Simulation summary

Formula & Space group & Case & Method & Remark & Cell volume per atom [Å3/atom] & observed \\
\hline
ordered Mg$_{0.25}$Zn$_{0.75}$O & P3m1, trigonal & +2% isotropic strain within the (0001) plane & GGA-PBEsol & - & 12.1 & - \\
NaLaSn$_2$O$_6$ & Fm$\bar{3}$m, cubic & - & rSCAN & - & 13.1 & - \\
cadmium pyroborate & P$\bar{1}$, triclinic & +1.5% isotropic strain within the (010) plane & PET-OMAD-S (machine-learned potential) & - & 11.8 & unstrained Cd2B2O5 (P-1): volume = 11.68 Å³/atom (293 K, diffraction) \\
ordered Ta$_{1.5}$Nb$_{1.5}$CN$_2$ & Cm, monoclinic & at p = 5 GPa & PET-MAD-S 1.6 (machine-learned potential) & - & 10.6 & - \\
HfTi3O8 & C2/m & +1.6% uniaxial strain along [001] & GGA-PBE & - & 11.2 & - \\
SrPbBi$_4$O$_8$ & Amm2, orthorhombic & - & GGA-PBE & - & 17.2 & - \\
SnO2 & Cc & - & vdW-DF-cx & - & 20.2 & SnO2 (P42/mnm): volume = 11.91 Å³/atom (diffraction) \\
Ru$_{11}$Mo & Pmm2, orthorhombic & - & GGA-PBE & - & 13.9 & - \\
K$_2$ReF$_4$Cl$_2$ & P4/mmm, tetragonal & at p = 4.5 GPa & SevenNet-l3i5 (machine-learned potential) & - & 17.8 & - \\
ordered PbS$_{0.25}$Se$_{0.5}$Te$_{0.25}$ & C2/m, monoclinic & uniaxial strain ε = +2% along [010] & GGA-PBE & - & 30.9 & - \\
TaAl & P$\bar{6}$m2, hexagonal & - & EAM (force field) & doubtful: it relaxed to a cell whose proportions differ from the given one's by over 8% & 17.6 & - \\
InGa4N5 & Imm2 & - & SevenNet-l3i5 (machine-learned potential) & - & 12.6 & - \\